formula	space group	system	measured	theory	remark	theoretical bandgap energy [eV]
MgZnSe2	R-3m	-1.2% uniaxial strain along [0001]	-	PBE	-	0.31
orthorhombic RuC2	Pmmn	-	-	PBE	doubtful: it relaxed to a cell whose proportions differ from the given one's by over 8%	0.00
hexagonal molybdenum diphosphide	P6/mmm	-	MoP2 (orthorhombic Cmc21): band gap = 0 eV (metallic, no gap)	r2SCAN	-	0.00
CuAu-ordered GaP0.5As0.5	-	+2.25% biaxial strain in the (001) plane	unstrained GaP0.5As0.5 (alloy, F-43m): band gap = 2.0 eV (300 K)	PBE+D3(BJ)	-	0.77
rhombohedral PbHgO2	R-3m	on the lattice of BaHgO2	-	r²SCANh	-	2.56
AlB3N4	P-43m	-	-	SCAN	-	4.14
Au4Al3Ga5	P-43m	-	-	PBEsol	-	0.00
rock-salt ScN	Fm-3m	at 6 GPa	ScN (Fm-3m) at ambient pressure: band gap = 0.9 eV	PBEsol	-	0.00